We ran DFT (LDA) on HfTiN2S (I4mm) ((001)-plane biaxial strain: +1%) and found that its computed band gap is 0.51 eV.
We ran r2SCAN+rVV10+SOC on Pb3Bi2S6 (R-3m) (constrained to the Pb3Bi2Se6 lattice) and found that its computed band gap is 0.35 eV.
When ordered ScSi1.5Ge0.5 (R-3m) (constrained to the Sc2Al3Ge lattice) is calculated with DFT-HSE06, the computed band gap is 0.00 eV.
When CaAl2C2 (P-3m1) is calculated with M06-SX, the computed band gap is 1.73 eV.
As measured, ZnSnO3 (R-3) has an optical gap of 3.7 eV (at an unstated temperature, by optical absorption). When ilmenite-type ZnSnO3 (R-3) is calculated with DFT-r2SCAN, the computed band gap is 2.20 eV.
We ran DFT-HSE06 on KBaSrO6I (R3) and found that its computed band gap is 4.02 eV.
When RhIn6 (P4/mmm) is calculated with HISS+SOC, the computed band gap is 0.00 eV.
When Nb2MoAl (P42/mmc) (constrained to the V2MoAl lattice) is calculated with DFT-PBEsol, the computed band gap is 0.00 eV.
We ran r2SCANh+SOC on CaSe3 (Pc) and found that its computed band gap is 1.16 eV.
When ordered Si0.5Sn0.5 (P63mc) is calculated with DFT-HSE06, the computed band gap is 0.95 eV.
When PbCaS2 (R-3m) is calculated with DFT-r2SCAN, the computed band gap is 2.15 eV.
When CsRbLi4BiSb (Pmm2) (under 4 GPa pressure) is calculated with MN15, the computed band gap is 2.25 eV.
We ran MS0 on Ba2Cu3P (Pmm2) (constrained to the Ba2Pd3P lattice) and found that its computed band gap is 0.00 eV.
We ran HSE12 on TaNbCN (Pmm2) (constrained to the TaWCN lattice) and found that its computed band gap is 0.00 eV.
We ran DFT (LDA) on La4Ni2Zn2BC (I4/mmm) and found that its computed band gap is 0.00 eV.
We ran DFT-PBEsol on KNaPb2Br6 (R3) (uniaxial strain ε = +1.6% along [1-100]) and found that its computed band gap is 2.62 eV.
When ordered Sr0.5Ca0.5O (I41/amd) is calculated with DFT-HSE06, the computed band gap is 5.02 eV.
We ran DFT-PBEsol on ZrZnGa2 (P4/mmm) (under 1.5 GPa pressure) and found that its computed band gap is 0.00 eV.
We ran DFT-PBEsol on Ni3PdSi8 (Pm-3m) and found that its computed band gap is 0.00 eV.
When Zn4S2SeTe (Amm2) is calculated with DFT-HSE06, the computed band gap is 1.75 eV.
When ordered Sn0.5Ge0.5 (F-43m) ((110)-plane biaxial strain: -0.75%) is calculated with DFT (LDA), the computed band gap is 0.00 eV.
We ran PBE0-1/3+SOC on BaRa2PbF8 (P4/mmm) and found that its computed band gap is 7.58 eV.
When YSbO3 (R3m) (under 1.5 GPa pressure) is calculated with DFT-HSE06, the computed band gap is 4.74 eV.
When Mg2Be2SSe3 (P3m1) is calculated with DFT-r2SCAN, the computed band gap is 3.61 eV.